First-principles data

formula & space group & system & functional & remark & result & measured \\
\hline
Ge2SiN4 & R3m & - & LDA & doubtful: it includes the strain energy of another functional's geometry & formation enthalpy -0.64 eV per atom & - \\
Mg2RhBiO6 & R3 & neutral Bi interstitial, 40-atom cell, from the pure elements & HSE06 & doubtful: it includes the strain energy of another functional's geometry & formation enthalpy 2.32 eV & - \\
tetragonal Ge1 O6 Sc1 Ta1(100) surface & P4$_{2}$nm & 9.3 Å film & PBEsol & - & ionization potential (IP) 7.77 eV & - \\
hexagonal C2 Hf4 In1 Sb1(11$\bar{2}$0) surface & P$\bar{6}$m2 & 8.3 Å film & HSEsol & doubtful & near-Fermi-level density of states (DOS, window half-width ≈ 0.2 eV) 0.392 states/eV per atom & - \\
orthorhombic Ni3 Pt3 Ti2 & Pmmm & - & MACE-MPA-0 (machine-learned potential) & - & mean atomic volume 13.6 A^3/atom & - \\
hexagonal Al3 Ir1 & P6$_{3}$/mmc & Li replacing Ir, 12.5% Li & PBEsol & - & near-Fermi-level density of states (DOS, window half-width ≈ 0.4 eV) 0.272 states/eV per atom & - \\
scheelite hafnium germanate & - & W replacing Ge, 1 in 4 & r2SCAN & - & ΔE$_{sub}$ 0.92 eV & - \\
trigonal Co1 Sn2 Y6 & P31m & - & r²SCAN+SOC & doubtful: the average over energy may be far from the value at the Fermi level itself, and can even change the other way & near-Fermi-level density of states (DOS, window half-width ≈ 0.4 eV) 1.098 states/eV per atom & - \\
monoclinic Hg3 Se2 Te1 & Cc & - & r²SCAN+D4+SOC & doubtful: it includes the strain energy of another functional's geometry & formation enthalpy -0.24 eV per atom & - \\
tetragonal Au4 Cu4 In1(100) surface & I4/m & 8.0 Å film & HSE06 & doubtful: it includes the strain energy of another functional's geometry & surface energy per unit area 0.90 J m-2 & - \\
orthorhombic Co1 Mo2 Ni2 Si4 & Imm2 & - & PBEsol & - & calculated band gap 0.00 eV & - \\
orthorhombic Ca2 Hf1 O4(100) surface & Pbam & 14.2 Å film & LDA & - & ionization potential (IP) 6.02 eV & - \\
orthorhombic Au4 In1 Zn3 & Pmma & Al replacing In, 1 in 4 & PBEsol & - & near-Fermi-level density of states (DOS, window half-width ≈ 0.4 eV) 0.245 states/eV per atom & - \\
trigonal Ga2 Ir2 La1 Sr1(11$\bar{2}$0) surface & P$\bar{3}$m1 & 6.4 Å film & HSEsol & - & near-Fermi-level density of states (DOS, window half-width ≈ 0.2 eV) 0.489 states/eV per atom & - \\
cubic As1 Cu3 S4 & P$\bar{4}$3m & Pd replacing As, 1 in 4 & HSE06 & - & near-Fermi-level density of states (DOS, window half-width ≈ 0.4 eV) 0.224 states/eV per atom & - \\
ilmenite-type magnesium metagermanate & R$\bar{3}$ & S replacing O, 1 in 24 & HSE06 & - & calculated largest energy gap near the Fermi level 4.743 eV; calculated ε(lowest unoccupied) − ε(highest occupied) 4.743 eV & undoped MgGeO3 (Pbca): optical gap = 5.68 eV (polycrystal, 295 K, diffuse reflectance) \\
tetragonal Ag2 Cd1 S4 Si1(100) surface & I$\bar{4}$2m & 5.5 Å film & r2SCAN & - & surface energy per unit area 0.60 J m-2 & - \\
hexagonal Ga4 Ge2 Sc3(10$\bar{1}$0) surface & P$\bar{6}$2m & 11.9 Å film & LDA & doubtful: it includes the strain energy of another functional's geometry & surface energy per unit area 1.17 J m-2 & - \\
monoclinic ordered Sn$_{0.3125}$Ge$_{0.3125}$Si$_{0.375}$ & Cm & Sb replacing Ge (site 2 of 5), 20% Sb & r2SCAN & - & unit cell dimension a 28.41 angstrom; b lattice parameter 4.237 angstrom; unit-cell edge length c 7.177 angstrom; average of the 4 shortest interatomic distances from the doping site 2.677 angstrom; relative change in volume per atom 3.582 % & - \\
orthorhombic Co1 Ru1 Si2 Ti2(100) surface & Pmn2$_{1}$ & 3.8 Å film & PBEsol & - & near-Fermi-level density of states (DOS, window half-width ≈ 0.2 eV) 0.825 states/eV per atom & - \\
tetragonal Co8 Cu1(001) surface & I4/mmm & 5.2 Å film & SevenNet-l3i5 (machine-learned potential) & - & surface energy per unit area 2.47 J m-2 & - \\
orthorhombic Ag1 Cu5(110) surface & Amm2 & 4.4 Å film & AM05 & doubtful: it includes the strain energy of another functional's geometry & surface energy per unit area 1.91 J m-2 & - \\
monoclinic In1 Pd3 Sn1 & C2/m & - & HSE06 & doubtful: it includes the strain energy of another functional's geometry & formation enthalpy -0.66 eV per atom & - \\
trigonal Cd1 Pb2 Se3(10$\bar{1}$0) surface & P$\bar{3}$m1 & 10.9 Å film & r2SCAN & - & calculated minimum direct energy gap 1.332 eV & - \\
hexagonal Au1 Ga1 N2 Zr4 & P$\bar{6}$m2 & neutral Ga monovacancy, 32-atom cell & HSE06 & - & near-Fermi-level density of states (DOS, window half-width ≈ 0.4 eV) 0.422 states/eV per atom & - \\
tetragonal Ga1 Mg1 Pd1 & I4mm & neutral Mg antisite on the Ga site, 27-atom cell, from the pure elements & PBEsol & - & formation enthalpy 0.32 eV & - \\
orthorhombic Au1 Cu4 La2 Sn3 & C222 & Fe replacing Cu (site 1 of 3), 1 in 12 & PBEsol & - & ΔE$_{sub}$ 0.77 eV & - \\
monoclinic Mo1 N2 Ti2 Zr1 & P2/m & neutral Ti antisite on the Mo site, 24-atom cell & PBEsol & - & near-Fermi-level density of states (DOS, window half-width ≈ 0.4 eV) 0.542 states/eV per atom & - \\
hexagonal Mg15 Sb1 & P$\bar{6}$m2 & Ag replacing Mg (site 2 of 5), 1 in 45 & optB88-vdW & doubtful: it includes the strain energy of another functional's geometry & ΔE$_{sub}$ -0.42 eV & - \\
hexagonal B4 Ta1 V1(11$\bar{2}$0) surface & P6/mmm & 7.6 Å film & optB88-vdW & - & electron work function 5.17 eV & - \\
MnP-type palladium monogermanide(110) surface & Pnma & 6.1 Å film & r2SCAN & - & near-Fermi-level density of states (DOS, window half-width ≈ 0.2 eV) 0.448 states/eV per atom & - \\
rhombohedral MgZrO$_{3}$ (magnesium zirconate) & R$\bar{3}$ & (11$\bar{2}$0) surface plane, 8.0 Å film & r2SCAN & - & electron affinity (EA) 2.53 eV & - \\